Computed values

r²SCAN run on Sn3TiS4Te4 (C2, no. 5), -1.5% isotropic strain within the (100) plane finished: lattice constant a = 13.06 Å, lattice constant b = 7.683 Å, lattice constant c = 7.605 Å, density = 5.221 g/cm³, mean distance to the nearest neighbour = 2.624 Å, shortest distance from S to its first shell of neighbours = 2.396 Å
HSE06+D3 run on C5FeO5 (C2/c, no. 15), -1% isotropic strain within the (001) plane finished: lattice constant a = 11.62 Å, lattice constant b = 6.677 Å, lattice constant c = 9.386 Å, density = 1.877 g/cm³, mean distance to the nearest neighbour = 1.202 Å, shortest distance from Fe to its first shell of neighbours = 1.782 Å [experiment: C5FeO5 (C2/c): a = 11.71, b = 6.8, c = 9.28 Å (X-ray diffraction, on the paper's own axes)]